Simulation summary

DFT (PBEsol) gives NaLi3O4 (P-1) (P-1 order with 56% unlike pairs) (remark: doubtful: the cells may differ in a second way, such as a distortion that only some of them made, so their differences needn't come from the stated change) a volume of 9.9 A^3/atom.

DFT (r2SCAN) gives B19 VPt (Pmma) (+3.6% uniaxial strain along [100]) a volume of 14.3 A^3/atom. Measurements on unstrained VPt (P4/mmm) find a volume of 14.08 Å³/atom (diffraction).

DFT (PBEsol) gives Zn6STe5 (C2/m) a volume of 21.7 A^3/atom.

DFT (r2SCAN) gives Sc3O4At (P4/mmm) a volume of 15.7 A^3/atom.

PET-OMAD-S (machine-learned potential) predicts that H8SnSr2 (C2/m) (+2% biaxial strain parallel to (001)) has a volume of 14.6 A^3/atom.

WC gives Cu5S7Sn2 (C2) (+1.2% biaxial strain parallel to (100)) a volume of 19.6 A^3/atom. In experiments on unstrained Cu5S7Sn2 (C2), the volume is 19.59 Å³/atom (293 K, diffraction).

DFT (r2SCAN) gives Ag2PbMo2O8 (R-3m) a volume of 15.1 A^3/atom.

DFT (r2SCAN) predicts that Th2NAsO (P3m1) has a volume of 19.9 A^3/atom.

PET-OMat-S (machine-learned potential) predicts that BaCaSr4 (Amm2) has a volume of 54.1 A^3/atom.

DFT (PBEsol) predicts that AsB5N4 (Imm2) has a volume of 7.1 A^3/atom.

WC predicts that Li3Ge (Fm-3m) has a volume of 15.1 A^3/atom.

hybrid DFT (HSE06) predicts that Al5AuMoTa (Pmm2) has a volume of 15.5 A^3/atom.

DFT (PBEsol) predicts that ordered Ba1.5Sr0.5GeO3 (P-3m1) (-2% biaxial strain parallel to (10-10)) has a volume of 18.0 A^3/atom.

DFT (PBEsol) predicts that Na5AuCl4 (C2/m) has a volume of 22.8 A^3/atom.

DFT (r2SCAN) predicts that Mg14O24Si5 (Pbam) (+2% biaxial strain parallel to (001)) has a volume of 10.0 A^3/atom. When unstrained Mg14O24Si5 (Pbam) is measured, the volume is 9.72 Å³/atom (diffraction).

PET-OMat-S (machine-learned potential) gives Cd4Mg2SSe4Te (Cm) a volume of 29.2 A^3/atom.